r²SCAN+rVV10 predicts that CsGe2F7 [P2] has a net spin moment of 0.00 μ_B/atom.
r²SCAN+rVV10 gives Cu2HfBr6 [R-3] a conduction-band effective mass of 1.63 m_0.
PBEsol, harmonic gives half-Heusler ScAuSn [F-43m] (element: Au) a PBEsol frequency of the lowest zone-center optical mode (imaginary given as negative) of 153 cm^-1, a GGA-PBEsol frequency of the top Gamma-point phonon excluding the LO shift of 207 cm^-1, a lowest cell-doubling zone-boundary phonon frequency from PBEsol (imaginary frequencies given as negative) of 64 cm^-1, a PBEsol minimum phonon frequency ω_min (negative if imaginary, otherwise set to 0) of 0 cm^-1, an ω_max (PBEsol phonons) of 243 cm^-1 and a PBEsol mean phonon frequency ⟨ω⟩ of 147 cm^-1.
r²SCAN predicts that LuCoGa5 [P4/mmm] has a mean atomic volume of 16.4 Å³/atom.
r²SCAN+rVV10 gives ZrSeS2 [Pm] a density ρ of 4.46 g/cc, a decomposition energy (negative if stable) of 3 meV atom⁻¹ and an E_coh of 5.09 eV atom⁻¹.
r²SCAN gives Ag3Sn [Pm-3m] a net spin moment of 0.00 μ_B/atom.
r²SCAN+rVV10 gives Li2TeO3 [P21/c] a maximum eigenvalue of the hole effective-mass tensor of 4.02 m_0, an energy separation to the next band at the valence band maximum of 0.40 eV, a minimum energy separation to the next conduction band for states near the CBM of 0.00 eV, a minimum energy spacing between the highest and second-highest valence bands near the band edge of 0.20 eV, an energy of the lowest opposite-spin conduction state above the conduction band minimum of 0.00 eV and a magnitude of the exchange splitting of the valence band edge of 0.00 eV.
r²SCAN gives Ca3AsN [Pnma] an ε_inf of 7.39, a lowest Γ-point optical vibrational wavenumber of 41 cm^-1 and a frequency of the highest optical mode at the Γ point (LO–TO splitting included) of 502 cm^-1.
HSE predicts that beta-sodium borohydride [P4_2/nmc] has a computed bandgap energy of 7.62 eV.
r²SCAN predicts that ThMo2B6 [Immm] has a formation energy per atom of -0.56 eV atom⁻¹.
r²SCAN+rVV10 gives Y3RuI3 [P2_1/m] a formation energy per atom of -1.14 eV atom⁻¹.
phonons alone in r²SCAN, at 300 K predicts that RuOsSi2 [Fm-3m] has a mean free path of conduction electrons at 300 K with the r2SCAN meta-GGA of 41.3 nm.
rev-vdW-DF2 predicts that NaSr3F6 [R-3m] has a density ρ of 3.50 g/cc, a decomposition energy (negative if stable) of 61 meV atom⁻¹ and a N(EF) of 0.07 per eV per atom.
HSE predicts that WS4 [Cm] has a computed bandgap energy of 1.89 eV.
r²SCAN gives Ga4Al6Sn [Immm] (wavelength: 633, thickness: 10) a mean absorption cross section per unit volume of a small sphere in water at wavelengths from 700 to 1350 nm of 0.8 μm² per μm³ and an average interband ε2 from 800 to 2500 nm of 114.2.
Boltzmann equation in PET-MAD, on a structure that the potential relaxed and DFT didn't predicts that NaCa3SiAs [R3m] (temperature: 300) has a ratio of coherences' conductivity κC to total lattice thermal conductivity at 300 K (Boltzmann equation, machine-learned force field) of 5 %, a Γ_4ph/Γ_total of heat-carrying modes (300 K, BTE, ML potential) of 7 % and a MFP below which phonons contribute 50% of κ_lat at 300 K (ML potential, BTE) of 26.2 nm.
r²SCAN predicts that CaYb2Ga2H2 [I4/mmm] has a formation energy per atom of -0.62 eV atom⁻¹.
r²SCAN+rVV10 gives Cs3OI [P6_3/mmc] a density ρ of 4.62 g/cc, a decomposition energy (negative if stable) of -63 meV atom⁻¹ and an E_coh of 2.83 eV atom⁻¹.
r²SCAN+rVV10 predicts that NiP8 [C2/m] has a computed bandgap energy of 0.06 eV.
r²SCAN gives NaCuAs [P4/nmm] a net spin moment of 0.00 μ_B/atom.
r²SCAN gives BiSnSbO6 [P312] a conduction-band effective mass of 0.46 m_0.
DD-RSH-CAM with spin-orbit coupling predicts that cadmium silicon arsenide [Pna2_1] has a computed bandgap energy of 1.68 eV. As measured, CdSiAs2 (I-42d) has a band gap of 1.6 eV.
r²SCAN, of the electrons alone, at long wavelengths predicts that SrSO4 [P21/c] has a double refraction of 0.038 and a n of 1.628. In experiments on SrSO4 (celestine, Pnma), the refractive index is 1.622. In experiments on SrSO4 (celestite, Pnma), the size of the birefringence is 0.009 (single crystal, at 589 nm).
r²SCAN+rVV10 predicts that PdSeCl [P4_2/mmc] (wavelength: 633, thickness: 10) has a b* color value (+ yellow, − blue) of 2, a chroma of 2, a solar absorptance of a flat surface of 48 %, a light transmittance τv for a 10-nm-thick layer of 50 % and a width of the hyperbolic energy window of 1.92 eV.
Boltzmann equation in r²SCAN gives orthorhombic barium orthosilicate [Pnma] (temperature: 300) an average lattice thermal conductivity at 300 K (r2SCAN) of 1.14 W/mK, a smallest eigenvalue of the κL tensor at 300 K (r2SCAN-BTE) of 1.02 W/mK, a ratio of maximum to minimum directional lattice thermal conductivity at 300 K from the Boltzmann transport equation with the r2SCAN functional of 1.22, a mean ratio of phonon line width to phonon frequency at 300 K (DFT-BTE, r2SCAN) of 4.9 % and a wave-like tunneling fraction of the lattice thermal conductivity at 300 K from the Boltzmann transport equation with r2SCAN of 28 %.
r²SCAN predicts that BaZnAl2Si [I4mm] has an electrical resistivity at 300 K of 36.3 uOhm cm.
r²SCAN gives La2GeF2 [P-3m1] a net spin moment of 0.00 μ_B/atom.
r²SCAN+rVV10 predicts that NaAlI4 [I41/a] has a mean atomic volume of 41.7 Å³/atom. Measurements on NaAlI4 (Pnma) find a volume of 41.29 Å³/atom (diffraction).
an independent-particle absorption spectrum (r²SCAN+rVV10, shifted to HSE06's gap) gives Mg6Al6Ge4S19 [Pm] (gap: HSE06, wavelength: 589, thickness: 500) a computed absorption onset offset E_onset − Eg of 0.24 eV, a n at 589 nm of 2.47 and a birefringence at 589 nm of 0.073.
r²SCAN gives Hf2Nb5Pt [P4/mmm] a density ρ of 11.46 g/cc, a decomposition energy (negative if stable) of 6 meV atom⁻¹, an E_coh of 6.63 eV atom⁻¹ and a N(EF) of 1.03 per eV per atom.
r²SCAN gives Hg2Nb4O5 [P4/mmm] a density ρ of 8.20 g/cc, a decomposition energy (negative if stable) of 107 meV atom⁻¹, an E_coh of 5.59 eV atom⁻¹ and a N(EF) of 0.31 per eV per atom.
r²SCAN predicts that La3NiPd4 [P-6] has a net spin moment of 0.00 μ_B/atom.